MACE-MPA-0 (machine-learned potential) run on SrH2SnO2BrCl [No. 8] finished: E_form = -1.73 eV atom⁻¹
BEEF-vdW run on SrCu2 intermetallic [No. 191] finished: mean atomic volume = 23.2 A^3/atom
r²SCAN run on Sr3La3AlGa2Si3 [No. 5] finished: average nearest-neighbor distance at the 7-coordinate Sr site = 3.315 Å
GGA-PBEsol run on Co2Al2Si (cobalt aluminum silicide) [No. 164], +2% uniaxial strain along [0001] (remark: without LO-TO splitting) finished: highest optical phonon frequency at Γ = 390 1/cm
SCAN+rVV10 run on LaInO3 (lanthanum indate) [No. 74] finished: calculated minimum vertical band gap = 3.386 eV
HSE06 run on MoPt2Ni intermetallic [No. 123] finished: calculated bandgap = 0.00 eV
HSE06 run on Be2SbN3 [No. 36], at 10 GPa finished: mean atomic volume = 9.1 A^3/atom
HSE06+BSE run on ScZn2SbO6 [No. 146], +2.4% uniaxial strain along [0001] finished: RI at 589 nm (incl. excitons) = 2.063
rVV10 run on 3R-molybdenum diselenide, -3% uniaxial strain along [11-20] finished: strain-induced change in total energy = 9.607 meV atom⁻¹, σ_uniaxial (tensile > 0) = -4.980 GPa
GGA-PBEsol run on Ti3Au intermetallic [No. 123] finished: mean atomic volume = 16.5 A^3/atom [experimental value: Ti3Au (Pm-3m): volume 17.83 Å³/atom (diffraction)]
r²SCAN run on GaAl3N4 (gallium aluminum nitride) [No. 12], -3% biaxial strain in the (001) plane finished: mean atomic volume = 8.2 A^3/atom
r²SCAN run on In2Sc3P4N [No. 8] finished: density = 4.419 g/cm3, mean nearest-neighbor separation = 2.463 Å, unit-cell parameter a = 12.32 Å, b = 3.584 Å, length of lattice vector c = 9.390 Å, conventional unit-cell parameter β = 114.4 °
HSE06 run on rutile tin dioxide [No. 136], +3.6% shear strain between [001] and [110] finished: calculated minimum vertical band gap = 2.913 eV, strain-induced change in total energy = 4.932 meV atom⁻¹, shearing stress (τ) = 3.654 GPa [experimental value: unstrained SnO2 (P42/mnm): band gap 3.3 eV (powder, diffuse-reflectance absorption edge)]
r²SCAN-L run on CsRbCd2Bi2 intermetallic [No. 99] finished: mean atomic volume = 38.1 A^3/atom
HSE03+SOC run on HfV3CN2 [Imm2] finished: electronic density of states near the Fermi level (within about 0.2 eV) = 0.498 states/eV per atom
SevenNet-l3i5 (machine-learned potential) run on ScIrRhSi2 (scandium iridium rhodium silicide) [No. 119] finished: Voigt–Reuss–Hill shear modulus = 47.61 GPa, VRH Young's modulus = 130.6 GPa, single-crystal elastic constant C11 = 226.0 GPa, single-crystal elastic constant C12 = 154.9 GPa, single-crystal elastic constant C13 = 121.6 GPa, single-crystal elastic constant C33 = 270.9 GPa
r²SCAN run on CsInCl2 (cesium indium chloride) [No. 166] finished: density = 3.528 g/cm3, mean nearest-neighbor separation = 3.298 Å, unit-cell parameter a = 4.769 Å, length of lattice vector c = 22.84 Å, average nearest-neighbor distance at the 6-coordinate Cl site = 3.351 Å
GGA-PBEsol run on VTa3Nb2C3 (vanadium tantalum niobium carbide) [No. 156] finished: E_form = -0.58 eV atom⁻¹
r²SCAN run on HgBe3S2Te2 [No. 160] finished: density = 5.173 g/cm3, mean nearest-neighbor separation = 2.344 Å, unit-cell parameter a = 3.475 Å, length of lattice vector c = 50.38 Å, average nearest-neighbor distance at the 4-coordinate Be site = 2.212 Å
PET-OMAD-S (machine-learned potential) run on Mg2Pt4Ag2B [I4/mmm] finished: E_form = -0.48 eV atom⁻¹
GGA-PBEsol run on Ga3AlPAs3 [No. 25], +3% biaxial strain in the (001) plane finished: strain-induced change in total energy = 13.70 meV atom⁻¹, mean biaxial stress (tension positive) = 3.200 GPa
MS1 run on BeMgZn2S4 (beryllium magnesium zinc sulfide) [No. 111], -0.5% biaxial strain in the (100) plane finished: strain-induced change in total energy = 0.384 meV atom⁻¹, mean biaxial stress (tension positive) = -0.584 GPa
PET-MAD-S 1.6 (machine-learned potential) run on CaHP [No. 62] finished: K0 = 48 GPa
MACE-MPA-0 (machine-learned potential) run on LaMn2Ga2C (lanthanum manganese gallium carbide) [No. 123] finished: mean atomic volume = 15.3 A^3/atom
HSE06+D3 run on HgO (mercuric oxide) [No. 154], +0.8% uniaxial strain along [0001] finished: unit-cell parameter a = 3.667 Å, length of lattice vector c = 8.924 Å, density = 10.38 g/cm3, strain averaged over the two transverse directions = -0.154 % [experimental value: unstrained HgO (trigonal, P3121): a = 3.577, c = 8.681 Å, density 11.14 g/cm³]
GGA-PBEsol run on RbKCaH4 (rubidium potassium calcium hydride) [No. 107], +3.6% shear strain between [001] and [100] finished: lowest ω_opt(Γ) (< 0 if imaginary) = 64.98 1/cm, mean high-frequency relative permittivity = 3.072, static refractive index n(0) averaged over directions = 1.753
r²SCAN run on TaW5Nb2 [I4/mmm] finished: electronic density of states near the Fermi level (within about 0.2 eV) = 0.459 states/eV per atom
BEEF-vdW run on Ga4PAs3 [No. 156] finished: E_form = -0.35 eV atom⁻¹
r²SCAN-L run on Zr2Ru intermetallic [No. 164], on the lattice of Ta2Ru finished: calculated bandgap = 0.00 eV
r²SCAN run on Al3GaP2N2 [I4/mmm] finished: density = 3.942 g/cm3, mean nearest-neighbor separation = 2.295 Å, unit-cell parameter a = 4.639 Å, length of lattice vector c = 9.420 Å, average bond length from Ga to its 6 closest atoms = 2.365 Å, average bond length from Al to its 6 closest atoms = 2.321 Å
GGA-PBEsol run on CaBiSbTiO6 [No. 146] finished: max. Γ phonon freq. (computed cell) = 641.1 1/cm
HSE06 run on Sn2GeSi [No. 115], -1.5% biaxial strain in the (001) plane, other dimensions held finished: calculated minimum vertical band gap = 0.832 eV